DFT results

SrCaMg2O8 (P-1) by DFT-r2SCAN => enthalpy of formation -1.94 eV per atom
As1 Ca8 I4 P2 Sb1 (P1̄, triclinic) by DFT-PBE => cell volume per atom 31.8 Å^3/atom
Co1 Cu1 Ge2 La1 (I4̄m2, tetragonal), (100) facet, 8.3 Å thick film by DFT-PBEsol => magnetic moment per atom 0.05 Bohr magnetons per atom
ordered Sc₀.₅Al₀.₅N (P4/mmm, tetragonal) by DFT-r2SCAN => Debye temperature derived from elastic moduli 1015 K
O4 Si1 Zn2 (Pbam, orthorhombic), (010) facet, 9.4 Å thick film by rigid-ion Morse (force field) => γ_surf 1.62 J/m^2
B3 Co2 Hf3 Ru1 (Amm2, orthorhombic) by DFT (LDA) (remark: doubtful: the average over energy may be far from the value at the Fermi level itself, and can even change the other way) => density of states within about 0.4 eV of the Fermi energy 0.387 states/eV per atom
Al1 Ga2 P3 (I4̄m2, tetragonal), (100) facet, 7.7 Å thick film by HSE06@PBE => calculated lowest direct bandgap 2.577 eV
As1 Cu3 S4 (Pmn2₁, orthorhombic), As-site Si (Si_As), 1/4 substitution by MACE-MPA-0 (machine-learned potential) => ΔE_sub -1.88 eV
InGaSeTe (R3m) by PBE+D3(BJ) => lowest Γ-point phonon frequency excluding acoustic modes (imaginary reported as negative) 40.79 cm^-1
Al3 Ir1 Pt1 (P3m1, trigonal) by WC => density of states within about 0.2 eV of the Fermi energy 0.351 states/eV per atom
Ag1 Ir1 La2 Sb2 (R3m, rhombohedral), (112̄0) facet, 4.7 Å thick film by DFT-PBE => γ_surf 0.67 J/m^2
Au1 Sb2 (Pa3̄, cubic), (001) facet, 10.2 Å thick film by DFT-PBEsol => electron work function 4.28 eV
rutile GeO2 (P42/mnm), Sb substituting for Ge, under -2% of biaxial strain in the (001) plane, 1 in 8 by DFT-r2SCAN (remark: doubtful: it includes the strain energy of another functional's geometry) => ΔE_sub 2.92 eV
C2 Na2 Pd1 (P3̄m1, trigonal), (112̄0) facet, 4.5 Å thick film by HSE06@PBE => ionization potential (IP) 3.87 eV
Li4 Mo1 O8 V2 W1 (P1̄, triclinic) by DFT-r2SCAN => enthalpy of formation -2.20 eV per atom
NaCrSSe (R3m), (11-20) surface, 5.5 Å film by DFT (LDA) (remark: doubtful: it includes the strain energy of another functional's geometry) => γ_surf 0.98 J/m^2
Ca2Pb3SnSb2 (P-4m2) by PET-OMat-S (machine-learned potential) => modulus of rigidity (Hill average) 11.06 GPa, modulus of elasticity (Hill average) 30.21 GPa, elastic tensor component C11 48.40 GPa, elastic tensor component C12 31.10 GPa, elastic tensor component C13 32.82 GPa, elastic tensor component C33 49.06 GPa
ordered Hf₀.₅Zr₀.₅O₂ (P2₁, monoclinic), (100) facet, 15.3 Å thick film by SevenNet-l3i5 (machine-learned potential) => γ_surf 1.48 J/m^2
ordered InP₀.₂As₀.₈ (Cm, monoclinic), In-site Sn (Sn_In) (site 2 of 5), 1/15 substitution by PET-OMAD-S+D3(BJ) (machine-learned potential) => ΔE_sub 0.32 eV
Br2 Ge1 I2 Sn1 (P2/m, monoclinic), two-dimensional structure, number of layers: 3 by r2SCAN+rVV10 => EA 4.14 eV
monoclinic KO₃Cl (P2₁/m, monoclinic), (010) facet, 11.2 Å thick film by DFT (LDA) => calculated lowest direct bandgap 4.818 eV [expt.: bulk KO3Cl (P21/m): band gap = 8.0 eV (reflection and photoemission yield spectra)]
Cu3Au-type Ni₃Pt by DFT-r2SCAN => density of states within about 0.4 eV of the Fermi energy 1.153 states/eV per atom, near-EF spin polarization -69.99 %, largest local spin magnetic moment μ_spin 0.804 μB
Al1 Mn1 Ni1 (P6₃/mmc, hexagonal) by SevenNet-l3i5 (machine-learned potential) => modulus of rigidity (Hill average) 60.73 GPa, modulus of elasticity (Hill average) 159.3 GPa, elastic tensor component C11 302.6 GPa, elastic tensor component C12 153.3 GPa, elastic tensor component C13 62.49 GPa, elastic tensor component C33 182.4 GPa
cubic antiperovskite Ba₃NSb by MACE-MPA-0+D3(BJ) (machine-learned potential) => cell volume per atom 32.5 Å^3/atom
ordered W₀.₅Mo₀.₅Te₂ (Pmma, orthorhombic), two-dimensional structure, number of layers: 2 by vdW-DF2 => cleaving energy 0.26 J/m^2
Al5 Cu4 Fe1 (P4/mmm, tetragonal), Fe-site Ni (Ni_Fe), 1/4 substitution by DFT-PBE (remark: doubtful: it includes the strain energy of another functional's geometry) => ΔE_sub -0.32 eV
HfTiS2Se2, In substituting for Hf in a sheet, 16.7% In by DFT-PBE => density of states within about 0.4 eV of the Fermi energy 0.155 states/eV per atom
ordered Sn₀.₂₅Si₀.₅Ge₀.₂₅ (Fmm2, orthorhombic) by DFT-r2SCAN => modulus of rigidity (Hill average) 38.89 GPa, modulus of elasticity (Hill average) 97.91 GPa, VRH Poisson's ratio 0.259, empirical-model Hv 5.872 GPa, longitudinal wave velocity of the polycrystalline aggregate 5.444 km/s, polycrystalline transverse sound velocity 3.105 km/s
As1 Ga1, (110) facet, 12.1 Å thick film by rev-vdW-DF2 => calculated lowest direct bandgap 0.875 eV [expt.: bulk As1 Ga1 (zincblende, F-43m): band gap = 1.4 eV]
fluorite-type Al₂Cu (Fm3̄m, cubic) by PBEsol+SOC => density of states within about 0.4 eV of the Fermi energy 0.273 states/eV per atom
N6 Nb5 Ta1 (P6̄m2, hexagonal) by DFT (LDA) => density of states within about 0.4 eV of the Fermi energy 0.151 states/eV per atom
ordered Cd₀.₅Zn₀.₅Se (P3m1, trigonal), (112̄0) facet, 8.4 Å thick film by DFT (LDA) => ionization potential (IP) 5.87 eV